Simulation summary

With r²SCAN, we obtain for SnWO4 [C2/c] a theoretical electronic band gap of 2.7 eV. Measurements on SnWO4 (β (cubic), P213) find a band gap of 2.7 eV (direct, approximate).
With HSE06, we obtain for tetragonal CaMg5Sb4 [No. 119] a theoretical electronic band gap of 0.9 eV.
Calculations on CuCd2I5 [Cmcm] with r²SCAN+rVV10 yield a theoretical electronic band gap of 1.3 eV.
Calculations on K2MgH2F2 [I4/mmm] with HSE06 yield a theoretical electronic band gap of 6.0 eV.
With HSE06, we obtain for rhombohedral BiMnO3 [No. 161] a theoretical electronic band gap of 0.0 eV. In the lab, BiMnO3 (monoclinic distorted perovskite, C2/c) shows a band gap of 0.9 eV (powder, soft X-ray emission and absorption).
With HSE06, we obtain for monoclinic Cu2HfS4Tl2 [No. 12] a theoretical electronic band gap of 1.2 eV.
With HSE06, we obtain for monoclinic BrCuGa2S3 [No. 8] a theoretical electronic band gap of 2.2 eV.
Calculations on monoclinic HO2Sb [No. 4] with HSE06 yield a theoretical electronic band gap of 4.2 eV.
Calculations on normal spinel Mg2O4Ti with DD-r²SCANH yield a theoretical electronic band gap of 7.7 eV.
Calculations on tetragonal Al2Pt5Y [No. 139] with r²SCAN yield a theoretical electronic band gap of 0.0 eV.
With DD-r²SCANH, we obtain for ScAl3C3 [P63/mmc] a theoretical electronic band gap of 0.8 eV.
With r²SCAN, we obtain for trigonal P2SrZn2 [No. 164] a theoretical electronic band gap of 1.1 eV. Measurements on P2SrZn2 (P-3m1) find an optical gap of 1.7 eV (an indirect gap, at an unstated temperature, from a diffuse-reflectance Tauc plot, on a powder).
Calculations on tetragonal Cs2MgO4Si [No. 82] with HSE06 yield a theoretical electronic band gap of 6.0 eV.
With HSE06, we obtain for tetragonal AsCl8Ga [No. 81] a theoretical electronic band gap of 2.7 eV.
With DD-r²SCANH, we obtain for monoclinic CaCl2O4 [No. 5] a theoretical electronic band gap of 5.3 eV.
Calculations on hexagonal C2NbTi [No. 194] with PBEsol yield a theoretical electronic band gap of 0.0 eV.
With DD-RSH-CAM with spin-orbit coupling, we obtain for tetragonal CuGaI4 [No. 82] a theoretical electronic band gap of 3.4 eV.
With HSE06, we obtain for NaCaTaS4 [Pnma] a theoretical electronic band gap of 3.5 eV.
Calculations on LiMgH3 [R3c] with HSE06 yield a theoretical electronic band gap of 5.2 eV.
Calculations on trigonal Ge2I4Te3 [No. 164] with HSE06 yield a theoretical electronic band gap of 0.8 eV.
With r²SCAN+rVV10, we obtain for monoclinic Cl3H2K [No. 4] a theoretical electronic band gap of 6.3 eV.
With r²SCAN+rVV10, we obtain for beta-V2O5 [P21/m] a theoretical electronic band gap of 1.5 eV. Measurements on V2O5 (Pmmn) find a band gap of 2.1 eV.
With HSE06, we obtain for tetragonal Cu2LiO4V [No. 82] a theoretical electronic band gap of 2.2 eV.
Calculations on Li2O2 [Pmmn] with r²SCAN yield a theoretical electronic band gap of 2.6 eV. Experiment gives Li2O2 (P63/mmc) an optical gap of 3.0 eV (powder, 295 K, UV/Vis diffuse reflectance).